Simulation summary

tetragonal YTa2Si2C [No. 123] | PBEsol | volume 16 Å³/atom
hexagonal BaZnGe [No. 194], under biaxial strain of +0.8% in the (0001) plane | HSEsol | volume 27 Å³/atom; vs experiment: unstrained BaZnGe (P63/mmc): volume = 27.68 Å³/atom (diffraction)
rhombohedral Al5N2P3 [No. 160] | PET-MAD-S 1.6+D3(BJ) (machine-learned potential) | volume 16 Å³/atom
trigonal YAu2As2 [No. 164] | LAK | volume 23 Å³/atom
rhombohedral SrTiO3 (STO) [No. 161] | MACE-MPA-0+D3(BJ) (machine-learned potential) | volume 12 Å³/atom; vs experiment: SrTiO3 (Pm-3m): volume = 11.91 Å³/atom (diffraction)
PtGeS2Se [C2/m] | r2SCAN+rVV10 | volume 23 Å³/atom
rhombohedral CsYSSe [No. 160] | r2SCAN | volume 31 Å³/atom
orthorhombic ordered HfSi0.5Ge0.5 [No. 31] | PBEsol | volume 17 Å³/atom
orthorhombic NiB (nickel monoboride) [No. 63] | HSE06 | volume 8 Å³/atom; vs experiment: volume = 8.02 Å³/atom (diffraction)
tetragonal GaAl2N3 [No. 119], under biaxial strain of -1% in the (001) plane | LDA | volume 10 Å³/atom
tetragonal CdPdAu6 [No. 139], at 4 GPa | HSE06 | volume 17 Å³/atom
La2Ir2Zn [Immm] | r2SCAN | volume 22 Å³/atom